Simulation summary

1. CoZnSiO4 [Imma], +2% biaxial strain in the (100) plane: DFT (PBEsol) longest distance from Co to its first shell of neighbours 2.060 Å, strain normal to the (100) plane -1.314 %
2. Ge3TiO8 [C2/m], lattice fixed to that of Ge3SiO8: r2SCAN meta-GGA computed smallest direct gap 2.653 eV
3. MoReP2Cl2 [P-6m2]: LAK density of states within about 0.2 eV of the Fermi level 0.676 states/eV per atom
4. Ru3Ni2 [P4/mmm]: revTPSS (remark: doubtful: it includes the strain energy of another functional's geometry) formation energy 0.19 eV/atom
5. Cs2Mn3CoF12 [R-3m]: PBE+U lattice constant a 7.554 Å, lattice constant c 18.59 Å
6. RhCo [P-6m2]: rVV10 volume 13.1 Å³/atom
7. GeS, sheet, +1.2% uniaxial strain in its plane, at right angles to a shortest lattice vector: DFT (PBEsol) ionization potential 4.63 eV
8. IrNi5Cu2Al8 [Cmmm], +1.2% uniaxial deformation along [100]: DFT (PBE) computed band gap 0.00 eV
9. SnWO5 [Pmn21]: DFT (PBEsol) electron effective mass 0.65 m_e
10. Ga4AlP5 [I-4m2]: DFT (PBE) hole mass (harmonic mean over directions) 0.230 m_e
11. VPtS4 [P2/m], at 2 gigapascals: r²SCAN+D3(BJ) magnetic moment 0.20 μB/atom
12. TaNbCN [P3m1]: LAK density of states within about 0.2 eV of the Fermi level 0.533 states/eV per atom, mean Fermi velocity 4.018 10⁵ m/s
13. CaGe2 [I4/mmm]: revTPSS volume 21.6 Å³/atom
14. Ba2SeI2 [Ibam]: HSE06@PBE computed band gap 3.47 eV
15. Zr3Ni3Sb4 [I-43d]: DFT (PBE) largest spin moment on one atom 0.000 μB
16. GeSi2N4 [Pm], +1.5% uniaxial deformation along [100]: GFN1-xTB (tight binding) volume 11.9 Å³/atom
17. rock-salt HfC [Fm-3m], (001)-plane biaxial strain: -3%, cell clamped out of plane: DFT (PBE) density of states within about 0.2 eV of the Fermi level 0.139 states/eV per atom, energy relative to the unstrained cell 49.33 meV/atom, mean in-plane stress, positive in tension -22.09 GPa
18. ZnPb3O4 [P4mm], +0.5% uniaxial deformation along [100]: PBE+D3(BJ) hole mass (harmonic mean over directions) 1.951 m_e, energy relative to the unstrained cell 0.022 meV/atom, uniaxial stress, positive in tension 0.041 GPa
19. Pb2FeNbO6 [Pmm2]: DFT (PBEsol) largest spin moment on one atom 3.537 μB [experiment: PbFe0.5Nb0.5O3 (alloy, rhombohedral perovskite, R3): ordered moment 2.55 μB (polycrystal, for Fe, 4.2 K, neutron diffraction)]
20. W6MoN7 [Cm], +0.5% uniaxial strain along [010]: DFT (PBE) volume 10.3 Å³/atom
21. K2TaNbO6 [Amm2]: r2SCAN meta-GGA (remark: doubtful) mean distance to the nearest neighbour 2.113 Å, shortest distance from Nb to another atom 1.889 Å
22. CuCd4As3 [P-6m2]: AM05 (remark: doubtful: it includes the strain energy of another functional's geometry) formation energy 0.16 eV/atom
23. TiO2 [P42/nmc]: DFT (PBEsol) volume 9.7 Å³/atom [experiment: TiO2 (P42/mnm): volume 10.41 Å³/atom (diffraction)]
24. In2Al5Sb7 [I-4m2]: SevenNet-l3i5 (machine-learned potential) shear modulus (Hill average) 15.36 GPa, Young's modulus (Hill average) 41.07 GPa, elastic constant C11 67.14 GPa, elastic constant C12 26.50 GPa, elastic constant C13 33.77 GPa, elastic constant C33 55.73 GPa
25. TiNbO4 [P21]: DFT (PBE) density 4.844 g/cm³, mean distance to the nearest neighbour 1.969 Å, lattice constant a 3.688 Å, lattice constant b 4.872 Å, lattice constant c 7.866 Å, β of the conventional cell 96.55 °
26. NbN [I41md], (001)-plane biaxial strain: -2.25%, cell clamped out of plane: r2SCAN meta-GGA computed band gap 0.28 eV [experiment: unstrained NbN (δ, cubic, Fm-3m): band gap 0 eV (a metal, no gap)]
27. Ge9Si [I-4m2], sheared by +3.6% between the [001] and [100] axes: GFN1-xTB (tight binding) lowest optical phonon at the zone centre (negative if imaginary) 49.71 cm⁻¹
28. SbO2 [P42/mnm]: MACE-MPA-0 (machine-learned potential) formation energy -1.40 eV/atom [experiment: Sb2O4 (phase not stated): formation enthalpy -907.5 kJ/mol, or -1.568 eV/atom (298 K)]
29. RuGe [Pm-3m]: CHGNet 0.3.0 (machine-learned potential) volume 14.2 Å³/atom
30. carobbiite (KF), +1.6% (001) biaxial strain: PBEsol+D3(BJ) lowest optical phonon at the zone centre (negative if imaginary) 192.1 cm⁻¹
31. CsO [Immm], +2% (100) biaxial strain: DFT (PBEsol) computed band gap 1.71 eV
32. TaW2N3 [Amm2]: DFT (PBEsol) longest distance from Ta to its first shell of neighbours 2.209 Å